Computed values

r2SCAN predicts that tetragonal SrWO4 has a volume of 14.8 Å³/atom. SevenNet-l3i5 (machine-learned potential) gives ordered Hf0.5Ti0.5NbO4 (No. 35) a volume of 12.1 Å³/atom. SevenNet-l3i5 (machine-learned potential) predicts that ordered W0.5Mo0.5Si2 (No. 11) has a volume of 13.7 Å³/atom. SCAN predicts that ordered K1.5Na0.5Te (No. 115) has a volume of 42.0 Å³/atom. PBE predicts that ZrAlN2 (No. 164) has a volume of 10.6 Å³/atom. r2SCAN+D3(BJ)-ATM gives SnGe2S3Se3 (No. 157) a volume of 22.7 Å³/atom. MACE-MPA-0 (machine-learned potential) predicts that ordered Sn1.5Ge2Si0.5C (No. 8) has a volume of 20.9 Å³/atom. When TaVO5 (Pnma) is measured, the volume is 16.19 Å³/atom (diffraction). PBE predicts that TaVO5 (P21/m) has a volume of 13.2 Å³/atom.